First-principles data

formula  symmetry  case  theory  remark  result  lab value
MnRh2In  P4/mmm  (001) biaxial strain, ε = -1%  AM05  -  magnetic moment 1.1 μB/atom  -
Cr8Co  I4/mmm  +3% biaxial strain in the (001) plane  DFT-PBEsol  -  magnetic moment 0.3 μB/atom  -
TlRhCrO6  P312  -  SOGGA  -  density of states within about 0.2 eV of the Fermi level 0.498 states/eV per atom; largest spin moment on one atom 1.009 μB  -
Mo2SSe3  P3m1  (0001) biaxial strain, ε = -1.5%  GW (G₀W₀@PBE)  -  theoretical smallest direct gap 1.639 eV  -
TlRuCrO6  P-31c  -  DFT-PBEsol  doubtful: the cell isn't fully relaxed  theoretical band gap 0.0 eV  -
U3Si2Ge2  I4/mmm  -  optB88-vdW  doubtful: it includes the strain energy of another functional's geometry  formation energy -0.1 eV/atom  -
Ge7C  P-43m  (111) biaxial strain, ε = -1.6%  DFT-r2SCAN  -  lattice constant a 5.363 Å; density 5.604 g/cm³; mean distance to the nearest neighbour 2.209 Å; shortest distance from Ge to its first shell of neighbours 2.090 Å; longest distance from Ge to its first shell of neighbours 2.423 Å; strain normal to the (111) plane 0.669 %  -
BaPbSn2O6  Pmm2  (010) in-plane biaxial strain of -4.5%, no out-of-plane cell relaxation  DFT-r2SCAN  -  electron effective mass 0.30 m_e  -
In3GaAs3P  P4/mmm  -  BEEF-vdW  -  theoretical band gap 0.0 eV  -
L21 FeCo2Ga  -  -  DFT-r2SCAN  -  formation energy -0.3 eV/atom  formation enthalpy -103 kJ/mol (give or take 0.027, at 298 K, by direct synthesis calorimetry)
RbMgAs  P4/nmm  cell parameters taken from RbMgSb  DFT-PBEsol  -  elastic constant C11 37.73 GPa; elastic constant C12 -1.00 GPa; elastic constant C13 1.15 GPa; elastic constant C33 -2.11 GPa; elastic constant C44 9.73 GPa  -
SnGe12C3  Pm  -  DFT-r2SCAN  -  volume 19 Å³/atom  -
Cr2Ru3Sn  P4/mmm  -  optB88-vdW  -  density of states within about 0.2 eV of the Fermi level 1.045 states/eV per atom; spin polarisation near the Fermi level 42.61 %; largest spin moment on one atom 1.584 μB  -
Ni7Mg  Fm-3m  (001) in-plane biaxial strain of +1%, no out-of-plane cell relaxation  EAM (force field)  -  energy relative to the unstrained cell 2.100 meV/atom; mean in-plane stress, positive in tension 2.580 GPa  -
C16H22Br6F2P2Sn  P-1  -  HSE06+D3(BJ)  -  theoretical band gap 2.6 eV  -
Pb5Sn3  P4/mmm  -  DFT-r2SCAN  -  volume 30 Å³/atom  -
SrGa2  P6/mmm  -  PBEsol+D3(BJ)  without LO-TO splitting  highest zone-center phonon 238 cm-1  -
TiSe2  P63mc  (0001) biaxial strain, ε = +1.6%  r2SCAN+rVV10  -  density of states within about 0.2 eV of the Fermi level 0.252 states/eV per atom  -
RhPt5  Cmmm  -  DFT (LDA)  doubtful: it includes the strain energy of another functional's geometry  formation energy 0.0 eV/atom  -
C10H14O4Pt  P-1  -  DD-RSH-CAM  -  theoretical band gap 5.6 eV  -
Ti6Co5Cu  Immm  -  BEEF-vdW  -  magnetic moment 0.3 μB/atom  -
AuCu3-type PuAl3  -  -  PBEsol+SOC  -  magnetic moment 0.0 μB/atom  -
ZnPtF6  R-3  -  DFT-PBEsol  -  formation energy -1.7 eV/atom  -
Pb3STeSe  C2/m  -1.2% biaxial strain in the (100) plane  DFT-HSE06  -  volume 30 Å³/atom  -
Ba3CaRu2S9  P-3m1  -  DFT-PBEsol  -  volume 22 Å³/atom  -
Mo3S4  R-3  +3% shear strain between [11-20] and [0001]  DFT-PBEsol  -  energy relative to the unstrained cell 2.061 meV/atom; shear stress 1.190 GPa  -
IrNiCu2  C2/m  -  DFT-r2SCAN  -  shortest distance from Ni to its first shell of neighbours 2.545 Å; longest distance from Ni to its first shell of neighbours 2.602 Å  -
Li3Ga  Fm-3m  -  PET-OMat-S (machine-learned potential)  -  formation energy -0.2 eV/atom  -
Ti3Cu  Pm-3m  +1% biaxial strain in the (110) plane, other dimensions held  SevenNet-0 (machine-learned potential)  -  energy relative to the unstrained cell 2.318 meV/atom; mean in-plane stress, positive in tension 2.336 GPa  -
Ca3HfTiO7  I4mm  -  DFT-r2SCAN  -  formation energy -3.4 eV/atom  -
Ruddlesden-Popper Ba2ZrO4  -  applied [001]–[100] shear of +3%  DFT-PBEsol  -  energy relative to the unstrained cell 2.095 meV/atom; shear stress 1.341 GPa  -
α-tetrathiafulvalene (C6H4S4)  P21/c  +0.5% biaxial strain in the (001) plane  r2SCAN+D4  doubtful  electron effective mass 1.36 m_e  -